Simulation summary

Q: What does GGA-PBEsol give for MgZn4Se4Te (Imm2) (remark: without LO-TO splitting)?
A: The top optical phonon is 323 cm-1.

Task: estimate the HSE result for SiGe2 (Pnnm) (remark: without LO-TO splitting).
Answer: top optical phonon 337 cm-1

Q: What does GGA-PBEsol give for Rb2PdF5 (P4/mmm, #123) (5 GPa) (remark: without LO-TO splitting)?
A: The top optical phonon is 564 cm-1.

Task: estimate the PET-OMAD-S (machine-learned potential) result for BaMg4Ga2Al (P4/mmm, #123) (remark: without LO-TO splitting).
Answer: top optical phonon 279 cm-1

Q: What does GGA-PBEsol give for Li2CdSiSe2STe (Cm, #8) (+0.8% (001) biaxial strain) (remark: without LO-TO splitting)?
A: The top optical phonon is 485 cm-1.

Q: What does HISS give for Pd3S2 (R32, #155) (remark: without LO-TO splitting)?
A: The top optical phonon is 284 cm-1.

Q: What does HSE06+D3 give for Al2S2IBr (Cm) (+3.6% shear strain between [010] and [100]) (remark: without LO-TO splitting)?
A: The top optical phonon is 500 cm-1.

Task: estimate the r²SCAN+D3(BJ) result for SrCdAsI (R-3m, #166) (in the SrZnAsI lattice) (remark: without LO-TO splitting).
Answer: top optical phonon 202 cm-1

Task: estimate the PET-MAD-S 1.6 (machine-learned potential) result for Ta3ZrC4 (P-6m2, #187) (remark: without LO-TO splitting).
Answer: top optical phonon 682 cm-1

Q: What does GGA-PBEsol give for MgCd3SeTe3 (R3m) (+3.6% shear strain between [11-20] and [0001]) (remark: without LO-TO splitting)?
A: The top optical phonon is 249 cm-1.

Q: What does LDA give for RbTlSe (R3m) (remark: without LO-TO splitting)?
A: The top optical phonon is 139 cm-1.

Q: What does SevenNet-l3i5 (machine-learned potential) give for Hf3Nb5Ru4 (I4/mmm, #139) (-2% uniaxial strain parallel to [001]) (remark: without LO-TO splitting)?
A: The top optical phonon is 167 cm-1.

Q: What does r²SCAN give for chalcopyrite zinc germanium diarsenide (-2% uniaxial strain parallel to [100]) (remark: without LO-TO splitting)?
A: The top optical phonon is 274 cm-1.
Measurements on unstrained ZnGeAs2 (I-42d) find a highest zone-centre phonon of 276 cm⁻¹ (room-temperature micro-Raman).

Task: estimate the GGA-PBEsol result for Si4GeC3 (P-43m) (+1.6% biaxial strain in the (001) plane) (remark: without LO-TO splitting).
Answer: top optical phonon 642 cm-1

Q: What does GGA-PBEsol give for ScInAl2N4 (P-4m2, #115) (7.5 GPa) (remark: without LO-TO splitting)?
A: The top optical phonon is 768 cm-1.

Q: What does HSE give for MgCdS2 (P4/mmm, #123) (remark: without LO-TO splitting)?
A: The top optical phonon is 275 cm-1.

Task: estimate the SevenNet-0 (machine-learned potential) result for NbS (P-6m2) (remark: without LO-TO splitting).
Answer: top optical phonon 271 cm-1

Q: What does r²SCAN give for Hf2RuAu (Fm-3m, #225) (in the Hf2RuCu lattice) (remark: without LO-TO splitting)?
A: The top optical phonon is 161 cm-1.

Q: What does GGA-PBEsol give for HgSnSe2 (P4/mmm, #123) (remark: without LO-TO splitting)?
A: The top optical phonon is 132 cm-1.

Q: What does GGA-PBEsol give for Ga3NPSb (P3m1) (remark: without LO-TO splitting)?
A: The top optical phonon is 558 cm-1.

Q: What does HSE give for LaRhP (I41md, #109) (remark: without LO-TO splitting)?
A: The top optical phonon is 322 cm-1.

Task: estimate the LDA result for Cu2TlGaSe4 (I-42m) (remark: without LO-TO splitting).
Answer: top optical phonon 258 cm-1

Task: estimate the GGA-PBEsol result for MnRu3Ga2 (P-3m1, #164) (remark: without LO-TO splitting).
Answer: top optical phonon 262 cm-1

Task: estimate the PET-OMat-S (machine-learned potential) result for Cs4GaBr5 (I4, #79) (remark: without LO-TO splitting).
Answer: top optical phonon 125 cm-1